Calculated properties

BaCuN (P42/mmc) / the learned potential PET-MAD, at its own relaxed structure and not DFT's / mean atomic volume of the MLFF-optimized structure 19.60 Å^3/atom / MLIP formation energy (MLIP-relaxed structures) -0.402 eV per atom / machine-learned force field energy above the hull of competing phases at MLFF-optimised geometries 99 meV atom⁻¹ [experiment: BaCuN (C2/c): volume 20.67 Å³/atom (diffraction)]
C7Hf8N4Ta4 (P3m1) / r²SCAN / average volume per atom 12.2 Å^3/atom
Ga2TiO5 (C2/c) / r²SCAN / average volume per atom 10.1 Å^3/atom
B33 PtZr / r²SCAN / shear modulus G 59 GPa / elastic modulus (E) 159 GPa
BBeF6Rb (Pm), (11-1)-oriented surface / r²SCAN / specific surface energy 0.23 J m-2
Bi2Mn2O3Se2 (I4/mmm) / HSE06 / computed smallest valence-to-conduction band separation at the same k-point 1.78 eV / D_calc 7.88 g cm⁻³ / energy relative to competing phases 106 meV atom⁻¹
YTi4N5 (R-3m) / r²SCAN / D_calc 5.62 g cm⁻³ / energy relative to competing phases 137 meV atom⁻¹ / E_coh per atom 6.49 eV per atom / DOS at the Fermi level 0.13 per eV per atom
Fe2Pd2Pt (I4/mmm) / r²SCAN / ΔEf -0.23 eV per atom
B2Fe2IrMn (I41md) / r²SCAN / D_calc 10.38 g cm⁻³ / energy relative to competing phases 59 meV atom⁻¹ / E_coh per atom 5.63 eV per atom / DOS at the Fermi level 0.37 per eV per atom
CN2OZn2 (C2/c) / r2SCAN+rVV10 / D_calc 4.28 g cm⁻³ / energy relative to competing phases 34 meV atom⁻¹ / E_coh per atom 4.55 eV per atom
K4Ti2NH2OF15 (P1) / r²SCAN / average volume per atom 14.2 Å^3/atom
Zn4InP5 (Cmc21) / r2SCAN+rVV10 / net magnetization 0.00 μ_B/atom